DFT results

| Formula | Space group | Case | Method | Remark | net spin moment [μB per atom] | measured |
|---|---|---|---|---|---|---|
| W5Co | Cmmm | at 7.5 GPa | r2SCAN+rVV10 | - | 0.4 | - |
| TaVSe5 | I4mm | - | TPSS | - | 0.1 | - |
| V2Ru21B6 | Fm-3m | - | DFT-PBE | - | 0.0 | - |
| Pb3Mn2Si4O14 | P321 | - | DFT-r2SCAN | - | 0.3 | - |
| gamma′-Fe3NiN | - | at 6 GPa | DFT-PBEsol | - | 1.2 | Fe3NiN (Pm-3m) at ambient pressure: saturation moment per atom 1.43 μB (powder) |
| GdLaPd4 | F-43m | +2% biaxial strain in the (001) plane, other dimensions held | DFT-PBEsol | - | 1.2 | - |
| MnSiN2 | Pna2_1 | +1% biaxial strain in the (010) plane | RPBE | - | 0.0 | - |
| SrCaFeNbO6 | F-43m | at 20 GPa | DFT-PBE | doubtful | 0.1 | - |